Calculated properties

PBEsol gives GeO6TaY (P-31c, #163) a calculated energy band gap of 3.55 eV.
r2SCAN gives manganese(II) oxide (MnO) (Cm, #8) (at p = 6 GPa) (remark: doubtful) a calculated energy band gap of 0.56 eV. In the lab, MnO (Fm-3m) at ambient pressure shows a band gap of 3.6 eV.
r2SCAN predicts that LaMgBi2 (I4/mmm) has a calculated energy band gap of 0.00 eV.
r2SCAN predicts that AuMg3Rh4 (I4_1/amd, #141) (at p = 2.5 GPa) has a calculated energy band gap of 0.00 eV.
N12 gives AlCoIrTi (P4_222, #93) a calculated energy band gap of 0.00 eV.
HSE06 gives MoS6Sr3 (C2/m, #12) a calculated energy band gap of 0.59 eV.
rVV10 predicts that ReS6Se2Ta3 (Imm2, #44) ((010)-plane biaxial strain: +3%) has a calculated energy band gap of 0.00 eV.
r2SCAN predicts that Co7In (Fm-3m, #225) has a calculated energy band gap of 0.00 eV.
r2SCAN predicts that Ba2MnB2O6 (C2/m) (no spin) has a calculated energy band gap of 0.00 eV.
PBE0 gives BiK4Na2Sb (P-6m2, #187) a calculated energy band gap of 1.22 eV.
HSE06 predicts that AsHgSeTl (R3m, #160) has a calculated energy band gap of 0.00 eV.
WC gives AgAl3P2Se2 (P-4m2) (on the lattice of AgAl3As2Se2) a calculated energy band gap of 1.23 eV.
M08-HX predicts that InScTe3 (Cmc2_1, #36) has a calculated energy band gap of 3.56 eV.
vdW-DF-cx predicts that Al4LaOs (Pmma, #51) (ε_biax = +2.4% in the (010) plane, all other strains zero) has a calculated energy band gap of 0.00 eV.
rev-vdW-DF2 gives tin diselenide (SnSe2) (R-3m, #166) (remark: doubtful: the gap is so narrow that the bands may be crossed or inverted) a calculated energy band gap of 0.03 eV. Measurements on SnSe2 (P-3m1) find a band gap of 1.02 eV.
HSE06 predicts that Mg3Pb5S8 (R3m) (on the lattice of Mg3Cd5S8) has a calculated energy band gap of 0.89 eV.
HSE06 predicts that B2Cd2O7Si (P-42_1m, #113) has a calculated energy band gap of 4.88 eV.
optB88-vdW gives Se8SnTa2V (P3m1, #156) (-1% uniaxial deformation along [11-20]) a calculated energy band gap of 0.00 eV.
r²SCAN-L gives Nb2Ta (Cmmm, #65) a calculated energy band gap of 0.00 eV.
PBEsol predicts that AlAsBi3Ga3 (Pmm2, #25) has a calculated energy band gap of 0.00 eV.
HSE06+D3 gives CO2 (Pbcn) (-2.25% biaxial strain in the (100) plane, other dimensions held) a calculated energy band gap of 8.38 eV.
evGW@r²SCAN gives Ga4In2S5Se (Cm, #8) a calculated energy band gap of 2.51 eV.
mBJ gives Ca2InLaS4 (P2/m, #10) ((001)-plane biaxial strain: -1.2%) a calculated energy band gap of 0.27 eV.
B1WC gives GaSSeTl (P3m1, #156) (+0.75% uniaxial deformation along [1-100]) (remark: doubtful: the step to a band edge, which was taken from another method's bands, may not hold here) a calculated energy band gap of 0.89 eV.
HSEsol predicts that lanthanum fluoride (LaF3) (P6_3/m, #176) has a calculated energy band gap of 9.87 eV. Experimentally, LaF3 (P-3c1) has a band gap of 9.7 eV.
HSE06 predicts that C4CrTaTi4 (P3m1, #156) has a calculated energy band gap of 0.00 eV.
HSE12s+SOC predicts that CaAu5Si2 (Immm) (+1% uniaxial strain along [010]) has a calculated energy band gap of 0.00 eV.
TPSSh gives Ba2CrO6U (Fm-3m, #225) a calculated energy band gap of 2.68 eV.
HSE06 gives CaHf3O9Sr2 (Pm, #6) a calculated energy band gap of 5.94 eV.
evGW0@r²SCAN gives K2MnGeF6 (R-3) (+1% biaxial strain in the (0001) plane) a calculated energy band gap of 5.59 eV.
MGGAC gives Ba2O6SrW (C2/m, #12) (ε_biax = +2.25% in the (010) plane, all other strains zero) a calculated energy band gap of 3.45 eV.
DD-RSH-CAM predicts that HfSn4S4Se6 (P3m1) (+2% biaxial strain in the (0001) plane) has a calculated energy band gap of 1.48 eV.